According to RPBE, the (0 1 0) surface of BiISe (space group No. 62) (8.4 Å thick) has an EA of 4.06 eV. When BiISe (Pnma) is measured, the electron affinity is 4.1 eV (film, UPS ionisation energy minus the measured optical gap).
According to DFT-r2SCAN, the (1 1 0) surface of zinc-blende AsGa (4.0 Å thick) has an EA of 3.62 eV. Measurements on it find an electron affinity of 4.07 eV (single crystal, (110) face, photoelectric threshold minus gap).
According to HSE06@PBE, the (010) surface of Nb2O5 (space group Pmmn) (12.9 Å film) has an EA of 3.70 eV. Measurements on Nb2O5 (phase not stated) find an electron affinity of 4.33 eV.
At the DFT-PBEsol level, the (1 0 0) surface of GePbSSe (space group No. 31) (4.1 Å thick) shows an EA of 3.66 eV.
At the DFT-HSE06 level, the (10-10) surface of wurtzite InSb (16.2 Å thick) shows an EA of 4.01 eV. Experimentally, InSb (phase not stated) has an electron affinity of 4.59 eV (77 K).
According to PBE+D3, the (0 1 0) surface of CaF4Mg (space group No. 65) (7.1 Å thick) (remark: doubtful: the cell isn't fully relaxed) has an EA of 2.68 eV.
According to DFT-PBE, a (10-10)-cut slab of TeZn (≈11 Å thick, Te → Se substitution at the outermost Te sites) has an EA of 4.07 eV.
According to rev-vdW-DF2, the (1 1 0) surface of zinc-blende Sn0.5Ge0.5 (H-terminated 6.6 Å slab) has an EA of 4.05 eV.
According to LAK, the (1 1 0) surface of LuN2Y (space group No. 123) (7.1 Å thick) has an EA of 2.46 eV.
According to DFT-PBEsol, the (10-10) surface of 4H-CSi (H-terminated 5.3 Å slab) has an EA of 2.05 eV.
At the HSE06@PBE level, the (1 1 0) surface of LaOS (space group No. 64) (8.0 Å thick) shows an EA of 1.21 eV.
According to HSE06@PBE, the (1 0 0) surface of ordered Ga0.4Al0.6Sb (space group No. 5) (19.4 Å thick) has an EA of 3.91 eV.
At the PW91 level, the (0 1 0) surface of chalcostibite CuS2Sb (space group No. 62) (9.6 Å thick) shows an EA of 4.34 eV. In the lab, CuS2Sb (Pnma) shows an electron affinity of 3.43 eV (XPS).
At the DFT-HSE06 level, the (11-20) surface of ordered Ga0.5Al1.5O3 (space group No. 148) (4.9 Å thick) shows an EA of 3.38 eV.
According to DFT-HSE06, the (11-20) surface of CdHgSTe (space group No. 156) (8.7 Å thick) has an EA of 3.82 eV.
According to PBE+D3(BJ), a free-standing 2D crystal of Bi2Sb4Se3Te6 (space group No. 12) (2-layer) has an EA of 4.42 eV.
According to DFT-r2SCAN, the (11-20) surface of As3In5N2 (space group No. 160) (5.9 Å thick) has an EA of 4.52 eV.
According to DFT-PBE, the (11-20) surface of AsCdGeP (space group No. 160) (10.2 Å thick) has an EA of 4.68 eV.
According to DFT (LDA), the (11-20) surface of HgZnSeTe (space group R3m) (6.5 Å film) has an EA of 4.65 eV.
According to DFT-PBE, the (1 0 0) surface of HfSeSi (space group No. 129) (7.1 Å thick) has an EA of 4.66 eV.
At the DFT-r2SCAN level, the (0 0 1) surface of baddeleyite-type O2Ti (10.0 Å thick) shows an EA of 4.83 eV. In experiments on O2Ti (rutile, P42/mnm), the electron affinity is 3.9 eV (approximate).
At the DFT-PBE level, a (11-20)-cut slab of ordered Mg0.5Zn0.5Se (≈8-Å-thick layer) shows an EA of 3.61 eV.
According to DFT-PBEsol, the (11-20) surface of AgBiS2 (space group No. 166) (4.0 Å thick) has an EA of 3.48 eV.
At the DFT-HSE06 level, a sheet of Mo2SeTe3 (remark: doubtful: the k-points may have missed a band edge, or a crossing of bands) shows an EA of 4.38 eV.
According to PW91, the (11-20) surface of hexagonal-diamond Ge (space group P63/mmc) (4.0 Å film, hydrogen-capped) has an EA of 2.63 eV.
At the DFT-r2SCAN level, the (1 1 0) surface of tetragonal GeO2 (12.5 Å thick) shows an EA of 5.99 eV.
At the DFT-PBE level, the (0001) surface of F3Lu (space group No. 165) (10.3 Å thick) shows an EA of 2.09 eV.
According to DFT-PBE, the (0001) surface of β-Sn3N4 (space group P63/m) (6.9 Å film) has an EA of 5.55 eV.
According to DFT-PBE, the (0 1 0) surface of ordered In0.5Al0.5N (space group No. 26) (17.4 Å thick) has an EA of 4.18 eV.
According to DFT-PBE, the (1 0 0) surface of ordered Ga0.2Al0.8As (space group No. 82) (18.0 Å thick) has an EA of 4.19 eV.
At the DFT-PBE level, a sheet of HfZrS6 (space group Pm) (1 layer) (remark: doubtful) shows an EA of 5.01 eV.
According to revPBE, the (1 0 0) surface of tetragonal ClOY (9.8 Å thick) has an EA of 1.57 eV.